First-principles data

Task: estimate the r²SCAN+SOC result for a neutral P interstitial in GaAl2N2P (space group P3m1) (24-atom cell).
Answer: density of states within about 0.4 eV of the Fermi energy 0.072 states/eV per atom

Q: What does r2SCAN meta-GGA give for the V(O)⁰ defect in BaPtBiO6 (barium platinum bismuth oxide) (space group #149) (relative to the pure elements, supercell of 27 atoms)?
A: The E_f is 0.98 eV.

Task: estimate the r²SCAN+SOC result for the intermetallic V5Mo2(100) surface (space group #12) (film thickness 13.4 Å) (remark: doubtful: it includes the strain energy of another functional's geometry).
Answer: surface formation energy 3.10 J m-2

Task: estimate the r2SCAN meta-GGA result for the intermetallic Ag8In3(110) surface (space group #12) (film thickness 3.7 Å).
Answer: mean nearest-neighbour distance 2.835 Å, film thickness t from the outermost nuclear positions 3.286 Å and closest atom–atom distance 2.800 Å

When Fe3Pt (Pm-3m) is measured, the ordered moment is 2.7 μB (for Fe).
Task: estimate the GAM result for L12-ordered Fe3Pt.
Answer: density of states within about 0.4 eV of the Fermi energy 0.972 states/eV per atom, near-E_F spin polarization -77.34 % and largest local magnetic moment (spin contribution) 2.976 Bohr magnetons

Q: What does PET-OMat-S (machine-learned potential) give for the Au(Ir) defect (next to 6 Ir, 2 Ru and 5 Si) in RuIr3Si2 (ruthenium iridium silicide) (space group #26) (1 out of 12)?
A: The substitutional energy is 1.27 eV.

Q: What does vdW-DF3-opt1 give for Hf2MnIr2NiAl2 (space group #115)?
A: The density of states within about 0.4 eV of the Fermi energy is 0.544 states/eV per atom.

Task: estimate the vdW-DF-cx result for the V(Rb)⁰ defect in ordered Cs0.5Rb0.5Cd0.5Hg0.5Sb (space group #156) (24-atom supercell) (remark: doubtful).
Answer: total magnetic moment per cell 0.280 Bohr magnetons and largest local magnetic moment (spin contribution) 0.046 Bohr magnetons

Task: estimate the r2SCAN meta-GGA result for the Zn(Pt) defect (site 1 of 5) in intermetallic Pt7Ag5 (space group #25) (1 out of 21).
Answer: substitutional energy -0.83 eV

Q: What does PET-OMAD-S+D3(BJ) (machine-learned potential) give for NbVO5 (niobium vanadium oxide) (space group #11)?
A: The polycrystalline shear modulus in the Voigt-Reuss-Hill approximation is 39.05 GPa, the aggregate Young's modulus Y (VRH) is 95.84 GPa, the ω_max(Γ) of the simulation cell is 976.0 cm⁻¹, the ΔE_mix vs. P21/m V2O5 and P21/m Nb2O5 is 32.35 meV/atom and the Poisson's ratio (Voigt–Reuss–Hill average) is 0.227.

Task: estimate the PET-OMAD-S (machine-learned potential) result for the V(Al)⁰ defect (site 4 of 5) in intermetallic Sr2AuAl7 (space group #99) (relative to the pure elements, supercell of 40 atoms).
Answer: E_f 1.50 eV

Task: estimate the r²SCAN+rVV10 result for the Fe(Ti) defect (site 2 of 2) in ZrTi4N2 (zirconium titanium nitride) (space group #166) (1 out of 16).
Answer: substitutional energy 2.00 eV

Task: estimate the PET-OMat-S (machine-learned potential) result for the Au(Al) defect in 2H-aluminum nitride (1 out of 36).
Answer: substitutional energy 7.83 eV

Task: estimate the DFT-LDA result for the intermetallic TaWMo(110) surface (space group #107) (film thickness 13.5 Å).
Answer: E_vac − E_F 4.52 eV

Task: estimate the GGA-PBEsol result for the intermetallic TaPt8(001) surface (space group #139) (film thickness 7.8 Å).
Answer: surface formation energy 2.55 J m-2

Task: estimate the vdW-DF-cx result for the (001) surface of MoIr2 (space group I41/amd) (17.3 Å film).
Answer: density of states within about 0.2 eV of the Fermi energy 0.807 states/eV per atom

Q: What does r2SCAN meta-GGA give for a neutral Cu vacancy (next to 12 Cu) in RuCu5 (space group C2/m) (30-atom cell)?
A: The density of states within about 0.4 eV of the Fermi energy is 0.515 states/eV per atom.

Task: estimate the r2SCAN meta-GGA result for a (100) slab of barium cobaltite (BaCoO3) (space group #63) (film thickness 5.7 Å).
Answer: calculated energy band gap 0.55 eV

Task: estimate the r2SCAN meta-GGA result for a (001) slab of CsAgCl2 (cesium silver chloride) (space group #63) (film thickness 5.5 Å).
Answer: ionisation energy 5.66 eV

Task: estimate the AM05 result for the Br(Se) defect in a sheet of PtSSe (1 out of 12) (remark: doubtful).
Answer: E_vac − E_F 4.89 eV

Q: What does DFT-LDA give for the (110) surface of ZrPtZn2 (space group F-43m) (4.5 Å film) (remark: doubtful: it includes the strain energy of another functional's geometry)?
A: The surface formation energy is 2.12 J m-2.

Task: estimate the MACE-MPA-0 (machine-learned potential) result for the intermetallic ZrNi3Zn2(10-10) surface (space group #164) (film thickness 7.2 Å).
Answer: surface formation energy 1.64 J m-2

Q: What does r²SCAN+D3(BJ) give for the (001) surface of BaIrAs2 (space group Cmcm) (6.8 Å film)?
A: The density of states within about 0.2 eV of the Fermi energy is 0.789 states/eV per atom.

Task: estimate the HSE06 hybrid DFT result for a (110) slab of gallium tantalate (GaTaO4) (space group #109) (film thickness 11.6 Å).
Answer: mean nearest-neighbour distance 1.904 Å, film thickness t from the outermost nuclear positions 11.27 Å and closest atom–atom distance 1.838 Å